| crystal | symmetry | system | functional | calculated band gap [eV] | experiment |
|---|---|---|---|---|---|
| (110)-oriented CaIrO3-type magnesium metasilicate surface | - | film thickness 7.7 Å | HSE06 hybrid DFT | 4.50 | bulk MgSiO3 (enstatite, Pbca): band gap = 8.8 eV (300 K, normal-incidence specular reflectance) |
| tetragonal nickel(II) oxide | I4/mmm, tetragonal | - | HSE06 hybrid DFT | 3.00 | NiO (rocksalt (cubic), Fm-3m): band gap = 4.3 eV |
| monoclinic As5Fr4Sb | Cm, monoclinic | - | r2SCAN meta-GGA | 0.64 | - |
| monoclinic Cd8SSe4Te3 | Cm, monoclinic | - | HSE12 | 1.61 | - |